MgSe₂O₅ (C2/c, no. 15); HSE06@PBE; theoretical direct band gap 4.941 eV
PbZnSSe (P3m1, no. 156); DFT (r2SCAN); cell volume per atom 28 Å3/atom
Cu2NBr (C2); PBE+D3; ⟨vF⟩ 2.069 10⁵ m/s
Ga₂Al₃As₄Sb (R3m, no. 160), +1.2% (101̄0) biaxial strain; PET-OMat-S (machine-learned potential); cell volume per atom 25 Å3/atom
LiAg₃ (I4/mmm, no. 139); DFT (LDA); theoretical Eg 0.0 eV
PbCl₂ (Fm3̄m, no. 225), ε_[110] = -3%, uniaxial; MACE-MPA-0 (machine-learned potential); E_strained − E_unstrained 1.929 meV per atom; uniaxial stress (tension positive) -0.693 GPa
Mg₂SSe (P4̄m2, no. 115), ε_[110] = +1%, uniaxial; WC; cell volume per atom 24 Å3/atom
α-CsPbCl₃; PET-OMat-S (machine-learned potential); arithmetic mean of the Voigt and Reuss shear moduli 9.38 GPa; Hill Young's modulus EH 24.62 GPa; C11 49.09 GPa; C12 8.40 GPa; C44 5.25 GPa; νH 0.313 [experiment: shear modulus = 5.67 GPa (cubic perovskite, 323 K, Hill average of single-crystal constants, pulse ultrasonic elastic constants), C44 = 5.04 GPa (by ultrasound), Poisson's ratio = 0.373 (cubic perovskite, 323 K, Hill average of single-crystal constants, pulse ultrasonic elastic constants)]